DFT results

We ran DFT-LDA on cubic perovskite MnKCl3 (under 1 GPa) and found that its hole mass (harmonic mean over directions) is 0.987 m_e and its largest spin moment on one atom is 4.148 μB. Experimentally, MnKCl3 (orthorhombic, Pnma) at ambient pressure has an ordered moment of 3.78 μB (for Mn, 1.4 K).
We ran rVV10 on C20H17N3O3 in P1 (under 1.5 GPa) (remark: doubtful) and found that its hole mass (harmonic mean over directions) is 7.471 m_e.
We ran LAK on NbFeBa2O6 in Fm-3m (remark: doubtful) and found that its hole mass (harmonic mean over directions) is 0.711 m_e.
We ran SCAN on CdSr2SeO6 in Fm-3m and found that its hole mass (harmonic mean over directions) is 1.273 m_e.
When Lu2OS2 in P2_1/c is calculated with DFT (PBEsol), the hole mass (harmonic mean over directions) is 0.669 m_e.
When YTaO4 in P-4m2 (at 10 GPa) is calculated with r2SCAN meta-GGA (remark: doubtful: two programs disagree under PBEsol), the hole mass (harmonic mean over directions) is 1.372 m_e.
When GaLuB2O6 in R-3 is calculated with r2SCAN meta-GGA, the hole mass (harmonic mean over directions) is 1.824 m_e, the shear modulus (Hill average) is 86.39 GPa, the Young's modulus (Hill average) is 224.1 GPa, the elastic constant C11 is 367.9 GPa and the elastic constant C12 is 141.3 GPa.
We ran r2SCAN meta-GGA on rhombohedral WS2 (+3% shear deformation between [1-100] and [11-20]) and found that its hole mass (harmonic mean over directions) is 0.707 m_e. Measurements on WS2 (single-layer 2H, P63/mmc) find a hole mass of 0.45 m_e (monolayer, doped, 85 K, ARPES).